Q: What does MACE-MPA-0 (machine-learned potential) give for Ir₈Co (space group #139)?
A: The bulk modulus is 396 GPa.

As measured, Ga0.2In0.8N (alloy, P63mc) has a band gap of 0.98 eV (film, 10 K, photoluminescence).
Task: estimate the DFT-HSE06 result for In4GaN5 (space group R3m).
Answer: theoretical widest gap near the Fermi level 0.790 eV and theoretical gap between filled and empty levels 0.790 eV

Task: estimate the optB88-vdW result for a neutral Pd-on-Ag antisite in La2Pd3AgP4 (space group P-4m2) (40-atom cell).
Answer: density of states within about 0.4 eV of the Fermi level 0.329 states/eV per atom

Task: estimate the DFT-PBEsol result for Ge substituting for In (14-fold site) in Ca4MgIn3 (space group R-3m) (1 in 12).
Answer: substitution energy -0.13 eV

Task: estimate the PET-OMat-S+D3(BJ) (machine-learned potential) result for a selenium substitutional on sulfur in HgGe₂S₂ (space group #166) (1 in every 14 substituted).
Answer: substitution energy 0.22 eV

Q: What does DFT-HSE06 give for Mo4C3 (space group R3m)?
A: The theoretical band gap is 0.00 eV.

Q: What does DFT-r2SCAN give for the (10-10) surface of Ca3Ag3As2Sb (space group P-62m) (12.5 Å film)?
A: The work function is 2.23 eV.

Q: What does DFT-HSE06 give for ordered ScBiTe₀.₂₅Se₀.₇₅ (space group #107) (remark: doubtful: it includes the strain energy of another functional's geometry)?
A: The energy of mixing from ScBiTe and ScBiSe in the P4/nmm structure is 14.29 meV/atom.

Task: estimate the HSE12 result for KNaSmTaO₅ (space group #129).
Answer: largest spin moment on one atom 4.998 μB

Q: What does DFT-r2SCAN give for La₃IrSn₃Ge₂(101̄0) (space group #189) (6.6 Å thick layer)?
A: The surface energy is 0.63 J/m².

Task: estimate the DFT-r2SCAN result for YSc₂ZrSb₂ (space group #107).
Answer: volume 24.0 Å³ per atom

Q: What does WC give for Hf₂Co₄Ga₃(110) (space group #12) (11.1 Å thick layer)?
A: The density of states within about 0.2 eV of the Fermi level is 0.768 states/eV per atom, the spin polarisation near the Fermi level is -16.23 % and the largest spin moment on one atom is 0.641 μB.